Simulation summary

* RuCuBi2O6 (R3): r2SCAN meta-GGA (remark: not the ground state) largest local magnetic moment (spin contribution) 1.425 μ_B
* AgScMnCl6 (P312), on the lattice of KScMnCl6: revPBE0 largest local magnetic moment (spin contribution) 4.677 μ_B
* ScSbNi2O6 (R3), -0.5% biaxial strain in the (11-20) plane: r²SCANh (remark: not the ground state) largest local magnetic moment (spin contribution) 1.712 μ_B [measured: unstrained ScSbNi2O6 (R3): ordered moment = 1.72 μB (for Ni, 4 K, neutron powder diffraction)]
* rhombohedral NiO6SiY2 (R-3, #148): HSE06 hybrid DFT largest local magnetic moment (spin contribution) 1.738 μ_B
* orthorhombic NbS8Ta2Ti (Pmm2, #25): HSE03 largest local magnetic moment (spin contribution) 0.368 μ_B
* BaSr2NiO4 (C2/c), at 7.5 GPa: SOGGA11 largest local magnetic moment (spin contribution) 1.270 μ_B
* hexagonal CsNdS2 (P63/mmc, #194): WC largest local magnetic moment (spin contribution) 3.184 μ_B
* rhombohedral BiFeO3, -1.5% [0001] uniaxial strain, lateral dimensions fixed: r2SCAN meta-GGA largest local magnetic moment (spin contribution) 3.875 μ_B [measured: BiFeO3 (R3c): ordered moment = 3.9 μB (for Fe, give or take 0.2, including the spin that spreads onto neighbouring oxygen, at 5 K, by inelastic neutron scattering, on a single crystal)]
* trigonal Fe2Si (P-3m1, #164): HSE06 hybrid DFT largest local magnetic moment (spin contribution) 3.092 μ_B
* orthorhombic F6NO2Ru (Cmmm, #65), at 6 GPa: r²SCANh largest local magnetic moment (spin contribution) 1.856 μ_B
* monoclinic CrIn3Ni2O6 (C2/m, #12): HSE06 hybrid DFT largest local magnetic moment (spin contribution) 2.581 μ_B
* PbFe2I6 (C2/m): HSE06 hybrid DFT largest local magnetic moment (spin contribution) 3.677 μ_B
* monoclinic Ga2NiS4 (C2/m, #12): optB86b-vdW largest local magnetic moment (spin contribution) 1.135 μ_B
* monoclinic Cd2ClI5Mn (Cm, #8), uniaxial strain ε = -1.5% along [100]: r2SCAN meta-GGA largest local magnetic moment (spin contribution) 4.516 μ_B
* Ti6WO12 (R-3): HSEsol largest local magnetic moment (spin contribution) 0.685 μ_B
* trigonal Na2NiO2 (P-3m1, #164): PBEsol+U+SOC largest local magnetic moment (spin contribution) 1.661 μ_B, max. abs. orbital moment on a single atom 0.182 μ_B